Computed values

Calculations on Ba2Cu2I in P-6m2 with r²SCAN yield a net spin moment of 0.0 μB/atom.

With r2SCAN+rVV10, we obtain for UO2(SeO3) in P21/m a crystal density of 6.37 g/cc, an energy above the lowest-energy combination of other phases of -28 meV atom⁻¹ and a cohesive energy of the solid of 5.51 eV/atom.

With r²SCAN, we obtain for NaAuSb in F-43m a flat-surface absorptance averaged over the solar spectrum of 44 %, a negative of the ratio of the real to the imaginary part of the permittivity at 633 nm of 0.97, a R(633 nm) of 57 % and a visible light transmission (VLT) at 10 nm film thickness of 70 %.

With HSE, we obtain for LiZnSb in F-43m a calculated E_g of 1.1 eV.

With Boltzmann equation in r2SCAN+rVV10, we obtain for KNaTe in Pnma a directionally averaged lattice thermal conductivity κ_L at room temperature from the r2SCAN phonon BTE of 1.36 W/m·K, a smallest principal value of the lattice thermal conductivity tensor at room temperature from the Boltzmann transport equation with r²SCAN of 1.21 W/m·K, an off-diagonal share of the phonon thermal conductivity at room temperature (r2SCAN including dispersion interactions) of 7 %, a mean relative phonon linewidth at room temperature (dispersion-corrected r2SCAN) of 2.5 % and a highest-to-lowest directional ratio of lattice thermal conductivity κ_l at room temperature obtained by solving the BTE with r2SCAN force constants of 1.28.

Calculations on PbI2 in Pmma with r2SCAN+rVV10 yield a crystal density of 5.85 g/cc, an energy above the lowest-energy combination of other phases of 136 meV atom⁻¹ and a cohesive energy of the solid of 2.60 eV/atom. Experiment gives PbI2 (2H, P-3m1) a density of 6.16 g/cm³. Experiment gives PbI2 (P-3m1) a cohesive energy of 2.02 eV per atom (heats of formation).

With HSE06 with spin-orbit coupling, we obtain for CaCd2P2 in P-3m1 a calculated E_g of 1.6 eV. Measurements on it find a band gap of 1.58 eV (powder, photoluminescence).

With r²SCAN, we obtain for V6OsSi in Pm-3 an atomic volume of 13 A^3/atom.

Calculations on pyrite-type MgSe2 in Pa-3 with r2SCAN+rVV10 yield a calculated E_g of 2.1 eV.

Calculations on CsIn3GaAs2 in Imm2 with r²SCAN yield a maximum zone-center phonon frequency without the nonanalytic correction of 220 cm⁻¹, a lowest optical phonon frequency of 23 cm⁻¹ and a Cs vibrational wavenumber (in phase with its own images) of 37 cm⁻¹.

Calculations on KHf3N4 in R3m with r²SCAN yield a crystal density of 9.78 g/cc, a cohesive energy of the solid of 6.48 eV/atom and a Fermi-level density of states of 0.161 per eV per atom.

With r²SCAN, we obtain for BaTeO3 in P21/m a calculated E_g of 3.1 eV. Experiment gives BaTeO3 (P21/m) a band gap of 3.7 eV (powder, diffuse reflectance).

Calculations on In2O2(CO3) in Cmcm with HSE yield an atomic volume of 11 A^3/atom.

With r²SCAN, we obtain for Li2ScIO6 in R3 a crystal density of 4.49 g/cc and a cohesive energy of the solid of 4.42 eV/atom.

With r²SCAN, we obtain for HgGeF6 in R-3 an atomic volume of 13 A^3/atom.

Calculations on Zr3TlN in Pm-3m with r²SCAN yield a crystal density of 8.90 g/cc, an energy above the lowest-energy combination of other phases of 122 meV atom⁻¹, a cohesive energy of the solid of 5.63 eV/atom and a Fermi-level density of states of 0.85 per eV per atom.